Simulation summary

## rhombohedral SnCs₂Br₃Cl₃ in R3m, No. 160, superlattice with 1/1 periodicity
MS2 results
remark: doubtful: it includes the strain energy of another functional's geometry
energy of formation: -1.57 eV/atom

## orthorhombic GeS₂ (germanium disulphide) in Ibam, No. 72
r²SCAN+D3(BJ) results
theoretical band gap: 2.22 eV
experiment: GeS2 (amorphous, glass): optical gap = 3.2 eV (approximate)

## rhombohedral NbTaLiKO₆ in R3, No. 146, superlattice with 1/1 periodicity
GGA-PBEsol results
remark: doubtful: the result may have an error that comes from the set-up or the analysis
mean electron mass: 0.84 m_e

## TiVCo4Sn2 in P4/mmm, 1 + 1 superlattice
DFT-LDA results
net moment: 0.51 μB/atom

## CdZnSeS in P3m1
GGA-PBE results
theoretical band gap: 0.67 eV
experiment: Cd0.5Zn0.5S0.5Se0.5 (wurtzite, P63mc): band gap = 2.43 eV (film, 300 K, optical transmission)

## MnCoP4 in P2/m
SCAN results
remark: doubtful: it includes the strain energy of another functional's geometry
energy of formation: -0.47 eV/atom

## tetragonal TiCu₂Li₂S₄ in I4̄2m, No. 121, superlattice with 1/1 periodicity
PBE+rVV10L results
volume: 18.1 Å³/atom

## MoSSe, two-dimensional (2D) nanosheet
GGA-PBEsol results
remark: doubtful
ionization energy: 6.10 eV

## rhombohedral RuZrSn₂O₆ in R3m, No. 160
GGA-PBE results
density of states within about 0.4 eV of the Fermi level: 0.343 states/eV per atom
largest spin moment on one atom: 1.344 μB

## InSe (indium(II) selenide), two-dimensional (2D) nanosheet, 2L, θ = 180°, Se atop Se
PBE+D3 results
electron affinity: 4.48 eV

## cubic CoRhMn₂ in Fm3̄m, No. 225
GGA-PBE results
remark: doubtful: it includes the strain energy of another functional's geometry
energy of formation: -0.03 eV/atom

## monoclinic ZnPbCdMgTe₄ in Cm, No. 8, superlattice with 2/2 periodicity
GGA-PBE results
density: 5.399 g/cm³
mean distance to the nearest neighbour: 2.794 Å
lattice constant a: 15.95 Å
lattice constant b: 4.605 Å
lattice constant c: 15.44 Å
β of the conventional cell: 93.50 °

## chalcopyrite-type zinc germanium diphosphide
CHGNet 0.3.0 (machine-learned potential) results
volume: 20.5 Å³/atom
experiment: volume = 20.05 Å³/atom (diffraction)

## PtSSe, two-dimensional (2D) nanosheet
HSE06 hybrid DFT results
remark: doubtful
ionization energy: 6.93 eV

## GeSe2, sheet, two layers, turned 180°, Se over Se
DFT-LDA results
density of states within about 0.2 eV of the Fermi level: 0.325 states/eV per atom

## InAlSb2 in R3m
PET-OMat-S (machine-learned potential) results
energy of formation: -0.11 eV/atom